Computed values

compound  symmetry  case  theory  result  experiment
Al2 Ga1 P3  P3m1, #156  -  GFN1-xTB (tight binding)  G_VRH 36.89 GPa; VRH Young's modulus 93.45 GPa; C11 123.1 GPa; C12 42.74 GPa; C13 34.79 GPa; C33 129.6 GPa  -
In1 Sb1 Ti6  P-6m2, #187  at 7.5 GPa  DFT-r2SCAN  V/N 17 Å³/atom  -
WP  P-6m2  at 10 GPa  MACE-MPA-0 (machine-learned potential)  V/N 14 Å³/atom  WP (Pnma) at ambient pressure: volume = 14.39 Å³/atom (diffraction)
Na2 O3 Si1  Cmc21, #36  -2.4% biaxial strain in the (010) plane  HSE06@PBE  theoretical smallest valence-to-conduction band gap at the same k-point 6.100 eV  -
Ag1 Al1 Co1  I4mm, #107  +1.5% biaxial strain in the (001) plane  DFT-PBEsol  a-axis length 2.927 Å; c lattice constant 9.466 Å; calculated density 7.934 g/cm^3; average nearest-neighbour interatomic distance 2.496 Å; minimum first-shell distance around Co 2.388 Å; first-shell Co bond distance (max.) 2.388 Å  -
GaLuO3  C2/m  -  DFT-PBEsol  ΔHf -2.8 eV/atom  -
La1 Na1 O6 Ti2  I-42m, #121  +1.2% biaxial strain in the (100) plane  DFT-PBE  V/N 12 Å³/atom  -
Fe1 Ni3  Pmmn, #59  +3% biaxial strain in the (001) plane  DFT-r2SCAN  magnetization M 1.3 μB per atom  unstrained Fe1 Ni3 (Cu3Au type, Pm-3m): saturation moment per atom = 1.2 μB (ordered, approximate)